Calculated properties

r²SCAN+rVV10 predicts that a (110) slab of HfMnIr$_2$ (space group Fm$\bar{3}$m) (d$_{slab}$ = 4.4 Å) has a surface energy γ of 2.38 J/m^2. r²SCAN+rVV10 gives a (010) slab of MoGaO$_3$ (space group C2/c) (d$_{slab}$ = 9.1 Å) (remark: not the ground state; doubtful: the run may have ended in a false, metastable or unconverged electronic or spin state) an ionization potential (IP) of 5.00 eV. DFT-r2SCAN gives Ba$_2$Pt$_3$CuGe$_4$ (space group C222) a mean density of states in a window of roughly ±0.4 eV centred on E$_F$ of 0.479 states/eV per atom. HSEsol predicts that the (11-20) surface of GaB2P2Sb (space group P3m1) (7.2 Å film) (remark: doubtful: it includes the strain energy of another functional's geometry) has a surface energy γ of 0.97 J/m^2. DFT-PBEsol predicts that a neutral P vacancy in Ca3AsP2 (space group P-62m) (36-atom cell) has a total magnetization of the cell of 1 μ_B and a maximum site-projected spin moment of 0.042 μ_B. DFT-HSE06 predicts that a Zn$_{\mathrm{Mg}}$ center in chalcopyrite MgGeAs$_2$ (substituted fraction x = 1/8) has a calculated max. energy gap near E$_F$ of 1.378 eV and a calculated E$_{gap}$ (HOMO-LUMO) of 1.378 eV. DFT-HSE06 gives a neutral In$_{\mathrm{i}}$ center in Au$_4$In$_4$Bi$_3$Sb (space group Cm) (36-atom supercell, referenced to the pure elements) (remark: doubtful: it includes the strain energy of another functional's geometry) an E$_f$ of 1.53 eV. TM predicts that a neutral Va$_{\mathrm{Zn}}$ center in ordered Mg$_{0.5}$Cd$_{0.25}$Zn$_{0.25}$O (space group P$\bar{4}$m2) (cell size N$_{atoms}$ = 32) has a total magnetization of the cell of 2 μ_B and a maximum site-projected spin moment of 0.384 μ_B. DFT-PBEsol predicts that a neutral Cu$_{\mathrm{Sn}}$ center (site 1 of 3) in Au$_2$Cu$_3$InSn$_6$ (space group P$\bar{3}$m1) (cell size N$_{atoms}$ = 36) has a mean density of states in a window of roughly ±0.4 eV centred on E$_F$ of 0.383 states/eV per atom. mBJ gives a Te$_{\mathrm{Cu}}$ center in 2H-CuAlO$_2$ (substituted fraction x = 1/8) a calculated max. energy gap near E$_F$ of 1.799 eV and a calculated E$_{gap}$ (HOMO-LUMO) of 0.000 eV. DFT-HSE06 gives the (11-20) surface of CsLiTlBi (space group R3m) (4.9 Å film) a calculated electronic band gap of 1.41 eV. DFT-HSE06 predicts that the (11-20) surface of ZrAuIn (space group P63/mmc) (9.6 Å film) has a WF of 4.25 eV. BLYP gives Na$_2$LiNb$_3$Rh$_3$In$_3$ (space group Imm2) (remark: doubtful: it includes the strain energy of another functional's geometry) a ΔE$_{mix}$ vs. F$\bar{4}$3m LiNbRhIn and F$\bar{4}$3m NaNbRhIn of 3.857 meV/atom. DFT-PBEsol gives a Zn$_{\mathrm{Al}}$ center (site 2 of 2) in TaCo$_4$Al$_3$ (space group I4/mmm) (substituted fraction x = 1/12) (remark: doubtful) a ΔE$_{sub}$ of 1.02 eV. DFT-r2SCAN predicts that Se$_\text{P}$ (site 2 of 2) in Hg$_{2}$Ge$_{2}$P$_{3}$As (space group C2, #5) (1-in-12 replacement) (remark: doubtful) has a ΔE$_{sub}$ of 0.12 eV. DFT-r2SCAN gives Tl$_2$HgGeTe$_4$ (space group I$\bar{4}$2m) an atomic volume of 32.9 Å³/atom. As measured, it has a volume of 30.85 Å³/atom (175 K, diffraction).